First-principles data

Compound	Space group	Case	Method	Result	measured
ScRh3C	Pm-3m	-	DFT (r2SCAN)	cell parameter a 4.074 Å; density ρ 8.978 g cm⁻³; mean NN distance 2.206 Å	a = 4.017 Å (filled Cu3Au type, slightly carbon-deficient ScRh3C1-x, in equilibrium with Rh and C)
Co2CuAl	Fm-3m	-	r2SCAN-L	atomic volume 11.3 Å³/atom	-
RbK2Bi	Fm-3m	-	DFT (PBEsol)	lowest q = 0 optical phonon frequency ν_opt (minus sign if imaginary) 46.03 cm⁻¹	-
Hf2TiFe6Sn3	Immm	-	DFT (r2SCAN)	formation energy -0.04 eV per atom	-
CaPtPb2O6	Cmmm	-	DFT (r2SCAN)	maximum first-shell bond length around lead 2.241 Å	-
Ag2Zn	I4/mmm	-1.2% isotropic strain within the (100) plane	DFT (PBEsol)	calculated band gap E_g 0.00 eV	-
RbO2Cl	Cmcm	shear strain of +1.8% between the [001] and [100] directions	DFT-LDA	strain energy per atom 0.197 meV atom⁻¹; shear stress 0.159 GPa	-
w-boron nitride	-	-1.2% [11-20] uniaxial strain	PBEsol on HSE06 bands + SOC	one-third of the trace of the electron mobility tensor at 300 K 2688 cm2/V·s; electron mobility parallel to the applied stress at 300 K 2695 cm2/V·s; average electron mobility perpendicular to the stress at 300 K 2684 cm2/V·s; hole mobility μ_h at 300 K (averaged over directions) 741.9 cm2/V·s; hole mobility along the stress direction at 300 K 1333 cm2/V·s; average μ_h normal to the stress axis at 300 K 446.3 cm2/V·s	unstrained BN (F-43m): electron mobility 825 cm²/(V s) (295 K, Hall mobility, Hall effect); unstrained BN (cubic, F-43m): hole mobility 500 cm²/(V s) (300 K)
ScNiCoIn	F-43m	-	DFT (PBEsol)	second-order elastic constant C12 110.0 GPa; second-order elastic constant C44 85.96 GPa; maximum local spin moment 0.728 Bohr magnetons; Poisson's ratio (Hill) 0.303; longitudinal sound speed in the polycrystalline material 5.236 km/s; transverse elastic wave velocity in the polycrystal 2.784 km/s	-
cubic boron arsenide	F-43m	-	r2SCAN+D3(BJ)-ATM	static dielectric constant κ 9.3	-
Ba4SSe3	Cmmm	+1.2% biaxial strain in the (100) plane	hybrid DFT (HSE06)	calculated min. direct gap 2.883 eV	-
ZrIr2In	I4/mmm	-	DFT (PBEsol)	lowest q = 0 optical phonon frequency ν_opt (minus sign if imaginary) 127.5 cm⁻¹; phonon-limited in-plane resistivity ρ_ab at 300 K 32.52 μΩ-cm; c-axis resistivity due to electron-phonon scattering at 300 K 3.365 μΩ-cm; e-ph coupling constant 0.182; electron mean free path λ (300 K) 18.94 nm	-